Simulation summary

crystal & space group & case & theory & remark & result & lab value \\
\hline
PtSiCSn & P3m1 & at 9 GPa & r2SCAN+SOC & - & density of states within about 0.2 eV of the Fermi energy 0.263 states/eV per atom & - \\
zinc chromite & I4$_1$/amd & - & MACE-MPA-0 (machine-learned potential) & doubtful & bulk modulus B$_0$ 161 GPa & ZnCr2O4 (spinel, Fd-3m): bulk modulus = 183.1 GPa \\
4H-silicon & - & - & DFT (PBE) & - & elastic constant C$_{33}$ 199.7 GPa; elastic constant C$_{44}$ 54.81 GPa; Hill-averaged Poisson ratio 0.205; empirically predicted hardness H$_V$ 9.770 GPa; aggregate compressional wave velocity V$_P$ 8.729 km s⁻¹; polycrystalline transverse sound velocity 5.318 km s⁻¹ & Si (Fd-3m): Poisson's ratio = 0.27 (single crystal, in (100) plane), microindentation hardness = 1100 kgf/mm² (293 K, as cast), longitudinal speed of sound = 9 km/s (293 K), transverse speed of sound = 5.32 km/s (298 K, quasi-isotropic) \\
TiZr$_2$N$_3$ & Immm & - & DFT (PBE) & - & lattice parameter a 3.180 angstrom; b 4.505 angstrom; c 9.526 angstrom; theoretical density 6.628 g/cm³; average nearest-neighbor distance 2.221 angstrom & - \\
In6AlP3Sb4 & R3m & at 1.5 GPa & DFT (PBEsol) & - & relative volume change -2.670 % & - \\
spinel cadmium chromium selenide & Fd$\bar{3}$m & - & PET-OMat-S (machine-learned potential) & - & aggregate compressional wave velocity V$_P$ 4.209 km s⁻¹; polycrystalline transverse sound velocity 2.078 km s⁻¹; Debye temperature from elastic constants 244.6 K & Debye temperature = 237 K (polycrystal, calorimetric, low-temperature heat capacity) \\
Hg$_2$Cd$_3$S$_2$Te$_3$ & Cm & biaxially strained by +1.5% in the (001) plane & HSE06 hybrid DFT & doubtful: it includes the strain energy of another functional's geometry & ΔE vs. the undeformed cell -5.649 meV atom⁻¹ & - \\
indium monotelluride & R3m & - & SevenNet-0+D3(BJ) (machine-learned potential) & - & V/N 35.4 Å3/atom & InTe (Fm-3m): volume = 29.22 Å³/atom (diffraction) \\
ordered W$_{0.75}$Mo$_{0.25}$O$_3$ & Pmm2 & -2.4% biaxial strain in (001), no Poisson relaxation & HSE06@PBE & - & calculated E$_g$^dir 1.993 eV & - \\
ordered Hf$_{0.5}$Ti$_{0.5}$Si$_2$ & Amm2 & biaxially strained by -1.5% in the (001) plane & DFT (PBE) & - & V/N 15.1 Å3/atom & - \\
Rh3Al4 & I4/mmm & - & DFT (PBE) & - & density of states within about 0.2 eV of the Fermi energy 0.383 states/eV per atom & - \\
ordered Al$_{0.75}$In$_{0.25}$P & P$\bar{4}$3m & biaxially strained by -0.5% in the (001) plane & B3LYP & - & calculated E$_g$^dir 3.114 eV & - \\
Sn$_2$FeMn$_5$ & Amm2 & at 15 GPa & AM05 & - & net spin moment 1.15 μ_B/atom & - \\
ordered Mg$_{0.5}$Zn$_{0.5}$O & Pmc2$_1$ & - & DFT-LDA & - & V/N 11.6 Å3/atom & - \\
SnHfO$_4$ & I4$_1$md & at 15 GPa & r2SCAN meta-GGA & - & directional harmonic mean hole mass ⟨1/m$_h$*⟩⁻¹ 1.651 m₀ & - \\
KCo2SnF9 & C2/c & - & PBE+U & - & V/N 14.3 Å3/atom & - \\
aluminum phosphide & F$\bar{4}$3m & same cell size and shape as AlAs & rSCAN & - & calculated energy band gap 2.09 eV & unstrained AlP (cubic, F-43m): band gap = 2.42 eV \\
Li2InFeO4 & F222 & - & DFT (PBE) & - & V/N 10.4 Å3/atom & - \\
Ga$_2$CS & R3m & uniaxial strain ε = -1% along [0001] & MS2 & - & calculated E$_g$^dir 1.439 eV & - \\
MoW$_2$Si$_6$ & C2/m & biaxially strained by +0.75% in the (001) plane & DFT (PBEsol) & - & lattice parameter a 8.518 angstrom; b 3.229 angstrom; c 9.587 angstrom; theoretical density 8.615 g/cm³; average nearest-neighbor distance 2.602 angstrom; smallest first-neighbour distance of molybdenum 2.607 angstrom & - \\
ordered Hf$_{0.5}$Zr$_{0.5}$O$_2$ & P$\bar{4}$m2 & shear strain of +1.12% between the [110] and [001] directions & DFT (PBE) & - & average nearest-neighbor distance 2.068 angstrom; smallest first-neighbour distance of hafnium 2.062 angstrom; maximum distance from Hf to its first-shell neighbors 2.071 angstrom & - \\
RuBi2FeO6 & C2/m & - & DFT (PBEsol) & - & net spin moment 0.45 μ_B/atom & - \\
Au$_2$Ag & I4/mmm & - & PET-MAD-S 1.6 (machine-learned potential) & - & formation enthalpy -0.04 eV atom⁻¹ & - \\
Y3Sc2InN6 & Cm & -0.75% biaxial strain in the (010) plane & DFT (PBEsol) & - & effective mass of electrons 0.32 m₀ & - \\